{"compound": "rhombohedral LaGaO3", "space_group": "R-3c", "system": "+1.5% biaxial strain in the (0001) plane", "method": "DFT-PBE", "remark": "without LO-TO splitting", "top zone-centre optical mode [cm⁻¹]": 638}
{"compound": "Cd2SSe", "space_group": "R3m, no. 160", "method": "SevenNet-0+D3(BJ) (machine-learned potential)", "remark": "without LO-TO splitting", "top zone-centre optical mode [cm⁻¹]": 258}
{"compound": "RbLi4La", "space_group": "P6/mmm, no. 191", "method": "MACE-MPA-0 (machine-learned potential)", "remark": "doubtful: it relaxed to a cell whose proportions differ from the given one's by over 8%; without LO-TO splitting", "top zone-centre optical mode [cm⁻¹]": 263}
{"compound": "TiS2", "space_group": "P-3m1", "system": "+2.4% uniaxial strain along [1-100]", "method": "r2SCAN+rVV10", "remark": "without LO-TO splitting", "top zone-centre optical mode [cm⁻¹]": 368}
{"compound": "Hf4ZrO10", "space_group": "C2/m, no. 12", "method": "SevenNet-l3i5 (machine-learned potential)", "remark": "without LO-TO splitting", "top zone-centre optical mode [cm⁻¹]": 637}
{"compound": "GeBiSbTe4", "system": "sheet", "method": "DFT-r2SCAN", "remark": "without LO-TO splitting", "top zone-centre optical mode [cm⁻¹]": 172}
{"compound": "Ge3Sn3N8", "space_group": "Pm, no. 6", "method": "PET-OMat-S+D3(BJ) (machine-learned potential)", "remark": "without LO-TO splitting", "top zone-centre optical mode [cm⁻¹]": 825}
{"compound": "RhCuAl2", "space_group": "P4/mmm, no. 123", "method": "SevenNet-0 (machine-learned potential)", "remark": "doubtful: it relaxed to a cell whose proportions differ from the given one's by over 8%; without LO-TO splitting", "top zone-centre optical mode [cm⁻¹]": 357}
{"compound": "CaPb3I8", "system": "two-dimensional crystal, biaxial strain ε_∥ = +1.5%", "method": "r2SCAN+rVV10", "remark": "without LO-TO splitting", "top zone-centre optical mode [cm⁻¹]": 174}
{"compound": "ZrZn2Al", "space_group": "P4/mmm", "method": "MACE-MPA-0 (machine-learned potential)", "remark": "without LO-TO splitting", "top zone-centre optical mode [cm⁻¹]": 284}
{"compound": "BaAl2ZrO6", "space_group": "P2_1/m, no. 11", "method": "rigid-ion Morse (force field)", "remark": "without LO-TO splitting", "top zone-centre optical mode [cm⁻¹]": 898}
{"compound": "AuCuO", "space_group": "Cmme, no. 67", "method": "DFT-PBE", "remark": "without LO-TO splitting", "top zone-centre optical mode [cm⁻¹]": 647}
{"compound": "CdHgSTe", "space_group": "P3m1", "system": "-1.5% biaxial strain in the (0001) plane", "method": "SevenNet-l3i5 (machine-learned potential)", "remark": "without LO-TO splitting", "top zone-centre optical mode [cm⁻¹]": 246}
{"compound": "rock-salt TiC", "system": "at 3 GPa", "method": "revTPSS", "remark": "without LO-TO splitting", "top zone-centre optical mode [cm⁻¹]": 566}
{"compound": "HfSnTe4", "space_group": "P-4m2, no. 115", "method": "MACE-MPA-0 (machine-learned potential)", "remark": "doubtful; without LO-TO splitting", "top zone-centre optical mode [cm⁻¹]": 114}
{"compound": "HfSnO4", "space_group": "P-4m2", "method": "MACE-MPA-0 (machine-learned potential)", "remark": "without LO-TO splitting", "top zone-centre optical mode [cm⁻¹]": 669}
{"compound": "GeSi2", "space_group": "Imm2, no. 44", "method": "DFT (LDA)", "remark": "without LO-TO splitting", "top zone-centre optical mode [cm⁻¹]": 489}
{"compound": "zinc-blende CdSe", "space_group": "F-43m, no. 216", "method": "DFT-r2SCAN", "remark": "without LO-TO splitting", "top zone-centre optical mode [cm⁻¹]": 164, "experimental value": "zone-centre TO phonon 169 cm⁻¹ (zincblende, 300 K)"}
{"compound": "LuSi", "space_group": "Cmcm, no. 63", "method": "DFT-r2SCAN", "remark": "doubtful; without LO-TO splitting", "top zone-centre optical mode [cm⁻¹]": 364}
{"compound": "ZrGeO4", "space_group": "R-3m, no. 166", "method": "rigid-ion Morse (force field)", "remark": "without LO-TO splitting", "top zone-centre optical mode [cm⁻¹]": 1060, "experimental value": "ZrGeO4 (I41/a): highest zone-centre phonon 802 cm⁻¹ (powder, Raman spectroscopy)"}
{"compound": "MgCdS2", "space_group": "P3m1, no. 156", "system": "+0.5% [1-100] uniaxial strain", "method": "DFT-PBE", "remark": "without LO-TO splitting", "top zone-centre optical mode [cm⁻¹]": 316}
{"compound": "Sc3In2N5", "space_group": "C2/m, no. 12", "method": "MACE-MPA-0 (machine-learned potential)", "remark": "without LO-TO splitting", "top zone-centre optical mode [cm⁻¹]": 542}
{"compound": "CuAu-ordered Ga2PAs", "space_group": "P-4m2", "method": "DFT-PBE", "remark": "without LO-TO splitting", "top zone-centre optical mode [cm⁻¹]": 332}
{"compound": "MgZnO2", "space_group": "Cmmm, no. 65", "system": "-1.6% (001) biaxial strain", "method": "PBE+D3", "remark": "without LO-TO splitting", "top zone-centre optical mode [cm⁻¹]": 602}